Computed values

LDA run on Ga2NP (space group R3m), +3% biaxial strain in (0001), no Poisson relaxation finished: energy relative to the unstrained cell = 21.18 meV/atom, mean in-plane stress, positive in tension = 6.873 GPa
PBEsol run on MnGa2S4 (space group I-4) finished: magnetic moment = 0.71 μB/atom
HSE06 run on TaSi3Ge4 (space group Pm) (remark: doubtful: a missing or small moment may come from starting with too little spin, or none) finished: calculated band gap = 0.00 eV
LAK run on Mo6AlSn (space group Pm-3) finished: formation energy = -0.08 eV/atom
PET-OMAD-S (machine-learned potential) run on Cd2Si (space group Fm-3m) finished: longitudinal speed of sound in a polycrystal = 3.596 km/s, transverse speed of sound in a polycrystal = 1.520 km/s, elastic Debye temperature = 184.1 K
HSE06+D3(BJ) run on In4Se3S (space group R3m) finished: volume = 27.4 Å³/atom
PBEsol run on K3Ag3Sb2 (space group R-3m) finished: bulk modulus = 22 GPa
PBEsol run on SnHfSi2O8 (space group Cmmm) finished: formation energy = -2.61 eV/atom
PBEsol run on Sr2Ca (space group R-3m) finished: resistivity at 300 K = 30.5 μΩ cm
LDA run on Mg2SiO4 (space group Fd-3m) finished: volume = 9.1 Å³/atom [measured: volume 9.36 Å³/atom (diffraction)]
r2SCAN+D3(BJ)-ATM run on Cd4SSeTe2 (space group I-42m) finished: volume = 30.6 Å³/atom
PBEsol run on PbGe3Si (space group Imm2), +3% [010] uniaxial strain, lateral dimensions fixed finished: lowest optical phonon at the zone centre (negative if imaginary) = 30.95 cm⁻¹